PBEsol predicts that BiSbSTe2 (space group Cm, monoclinic) (remark: doubtful: the gap is so narrow that the bands may be inverted) has a m_e* of 0.21 m_e. PBE predicts that AlIn2Ga3P6 (space group Cm) (remark: doubtful: it includes the strain energy of another functional's geometry) has an energy of mixing ΔE_mix (reference states: InGaP2 and AlGaP2, both in space group Cm) of 2.793 meV/atom. PBE+D3(BJ) gives Hg3Cd3S3TeSe2 (space group P31m, trigonal) a computed band-gap energy of 0.00 eV. GW (G₀W₀@PBE) predicts that ordered Si0.5Ge0.5 (space group Cm, monoclinic) has a computed band-gap energy of 0.93 eV. In the lab, Si0.5Ge0.5 (alloy, amorphous) shows an optical gap of 1.43 eV (film, hydrogenated a-Si,Ge:H, about 50 at.% Ge, magnetron sputtered, Tauc plot). MACE-MPA-0 (machine-learned potential) gives the Cu2SrN2(110) surface (space group P2/m, monoclinic) (10.0 Å thick layer) an E_surf of 0.17 J/m^2. PW91 gives rock-salt NaF (space group Fm-3m, cubic) a ΔE_f of -2.76 eV atom⁻¹. As measured, it has a formation enthalpy of -573.65 kJ/mol (298.15 K). HSE06+D3(BJ) predicts that chlorine on the oxygen site (ClO) (next to 1 Sn and 1 Zr) in SnZrBa2O6 (space group P4/mmm, tetragonal) (1 out of 24) has a computed largest energy gap near the Fermi level of 4.029 eV and a computed E_LUMO − E_HOMO of 0.000 eV. Measurements on undoped BaZr0.5Sn0.5O3 (alloy, Pm-3m) find a band gap of 4.2 eV (UV-vis diffuse reflectance at room temperature). PBE gives a (11-20) film of PdTe (about 10 Å thick, with nickel in place of the outermost palladium) an average nearest-neighbour interatomic distance of 2.636 Å, a distance between the outermost atomic planes of 8.307 Å and a minimum distance d_min from a substitution site to any atom in the rest of the slab of 2.525 Å. PBE predicts that the AlGa2InSb4(11-20) surface (space group R3m, rhombohedral) (8.8 Å thick layer) has an ionization energy of 4.58 eV. SevenNet-0+D3(BJ) (machine-learned potential) gives SnPbCaSrO6 (space group Cm, monoclinic) (remark: doubtful: the cell and its end members may not have kept one structure) an energy of mixing ΔE_mix (reference states: Sr2PbSnO6 and Ca2PbSnO6, both in space group C2/m) of 4.289 meV/atom. PBE gives the CrB-type NiB(001) surface (8.9 Å thick layer) an average nearest-neighbour interatomic distance of 1.937 Å, a geometric slab thickness excluding atomic radii of 7.327 Å and a closest atom–atom distance of 1.779 Å. HSE06@PBE predicts that a sheet of Sn2SiGeSe8 has an ionization energy of 6.19 eV. HSE06 predicts that a sheet of 1T-SnSe2 (space group P-3m1) (2 layers) has an ionization energy of 6.46 eV. PBEsol gives the Al2CoRu(110) surface (space group P4/mmm, tetragonal) (4.1 Å thick layer) a density of electronic states g(E) within roughly 0.2 eV on either side of the Fermi level of 1.354 states/eV per atom, a spin polarization near E_F of -43.16 % and a largest atomic spin magnetic moment of 0.984 μB. PBE predicts that the Al2Cu3Ni3(11-20) surface (space group R-3m, rhombohedral) (8.1 Å thick layer) has an average nearest-neighbour interatomic distance of 2.442 Å, a geometric slab thickness excluding atomic radii of 6.241 Å and a closest atom–atom distance of 2.380 Å. LDA gives the NiAs-type NiSe(10-10) surface (6.3 Å thick layer) (remark: doubtful: it includes the strain energy of another functional's geometry) an E_surf of 0.90 J/m^2. mBJ gives Cd substituting for B in cristobalite-type BPO4 (space group I-4) (1 in 5) a total magnetization of the cell of 1 μB and a largest atomic spin magnetic moment of 0.159 μB. SevenNet-0 (machine-learned potential) predicts that the ZrHf2CN(11-20) surface (space group R3m, rhombohedral) (4.9 Å thick layer) has an E_surf of 2.15 J/m^2. MACE-MPA-0 (machine-learned potential) gives silver on the lithium site (AgLi) in Al2PdLi (space group Fm-3m, cubic) (1 out of 8) an energy of substitution of 1.05 eV. PBEsol predicts that tin on the germanium site (SnGe) in WGeSi (space group I4mm, tetragonal) (1 out of 9) has an energy of substitution of 1.20 eV. PBEsol gives the rutile HfO2(001) surface (6.4 Å thick layer) an ionization energy of 6.52 eV. rVV10 predicts that Al5GaAs3I3 (space group Cm) has a mean nearest-neighbour (NN) separation for gallium of 2.534 Å and a mean nearest-neighbour (NN) separation for aluminum of 2.524 Å. r²SCAN gives antimony on the silicon site (SbSi) (site 3 of 4) in SiO2 (space group P1, triclinic) (1 out of 8) (remark: doubtful: it includes the strain energy of another functional's geometry) an energy of substitution of 6.38 eV. SCAN predicts that the KO3Br(11-20) surface (space group R3m, rhombohedral) (12.1 Å thick layer) has a computed E_g^dir of 4.560 eV.